DFT results

Within optB88-vdW, MoIrSi in F-43m, no. 216 is found to have a cell volume per atom of 16.9 A^3/atom.
In5NSb4 in R3m, no. 160 was studied in LDA, where its cell volume per atom equals 29.7 A^3/atom.
Within MACE-MPA-0 (machine-learned potential), BaSr2Ru3O9 in P4/mmm, no. 123 (-0.8% biaxial strain in the (100) plane) is found to have a cell volume per atom of 12.8 A^3/atom.
HfZr2TiO8 in Cmm2 (+2.4% biaxial strain in the (001) plane) was studied in PBE, where its cell volume per atom equals 12.8 A^3/atom.
Sr2PtPd3As4 in Cm, no. 8 (-2.4% biaxial strain in the (001) plane) was studied in PBE, where its cell volume per atom equals 20.2 A^3/atom.
CsTlTiBr6 in P3m1, no. 156 was studied in PET-MAD-S 1.6 (machine-learned potential), where its cell volume per atom equals 33.6 A^3/atom.
NaCdSb in Pnma, no. 62 (-1.2% biaxial strain in the (100) plane) was studied in r²SCAN+D3(BJ), where its cell volume per atom equals 25.8 A^3/atom.
ScGa2In3N6 in C2/m, no. 12 was studied in LDA, where its cell volume per atom equals 11.0 A^3/atom.
ZrNbCN in R3m was studied in PET-OMAD-S (machine-learned potential), where its cell volume per atom equals 11.5 A^3/atom.
Hf2ZrTiN4 in Cm, no. 8 (+3% biaxial strain in the (010) plane) was studied in PBEsol, where its cell volume per atom equals 11.5 A^3/atom.
Within PET-OMat-S (machine-learned potential), PbMgSSe in Pmm2, no. 25 is found to have a cell volume per atom of 31.1 A^3/atom.
Ni2Ge in P6_3/mmc, no. 194 was studied in PBEsol, where its cell volume per atom equals 11.4 A^3/atom.
NbN in Fm-3m was studied in RPBE, where its cell volume per atom equals 11.0 A^3/atom. Measurements on NbN (Fm-3m) find a volume of 10.52 Å³/atom (diffraction).
macedonite (PbTiO3) was studied in PBEsol+U, where its cell volume per atom equals 12.4 A^3/atom. Experiment gives it a volume of 12.68 Å³/atom (298 K, diffraction).
Within PBE, ScInGa2O6 in R3, no. 146 (+3% biaxial strain in the (0001) plane) is found to have a cell volume per atom of 11.7 A^3/atom.
Within PBEsol, Na2O6IBr in Cm, no. 8 is found to have a cell volume per atom of 21.0 A^3/atom.